Calculated properties

According to rVV10, Bi2STeI2 (P3m1) has a lowest optical phonon at the zone centre (negative if imaginary) of 18.67 cm⁻¹.
At the DFT (r2SCAN) level, Zr8In (I4/mmm) (with the lattice vectors of Ti8In) shows a mean distance to the nearest neighbour of 2.892 Å and a mean distance from the Zr site to its 12 nearest neighbours of 2.929 Å.
According to PET-OMAD-S (machine-learned potential), BaSrAgBi (F-43m) has a longitudinal speed of sound in a polycrystal of 2.854 km/s, a transverse speed of sound in a polycrystal of 1.609 km/s and an elastic Debye temperature of 165.4 K.
According to hybrid DFT (HSE06), Lu2SiS (R-3m) has a bulk modulus of 73 GPa.
According to DFT-PBEsol, ZnS (P63mc) (-0.5% uniaxial strain along [1-100]) (remark: without LO-TO splitting) has a highest zone-center phonon frequency of 340 cm-1. When unstrained ZnS (F-43m) is measured, the highest zone-centre phonon is 277.5 cm⁻¹ (16 K, Raman scattering).
At the AM05 level, YSc3Ge4 (Cm) shows a density of states within about 0.4 eV of the Fermi level of 0.519 states/eV per atom and an energy of mixing from ScGe and YGe in the Cmcm structure of 22.88 meV/atom.
At the SCAN level, K2Ba2GaBO6 (Cm) (remark: doubtful: it includes the strain energy of another functional's geometry) shows a formation energy of -2.4 eV/atom.
According to DFT (r2SCAN), Ga4NP2Sb (P3m1) (uniaxial strain ε = -2% along [1-100]) (remark: without LO-TO splitting) has a highest zone-center phonon frequency of 603 cm-1.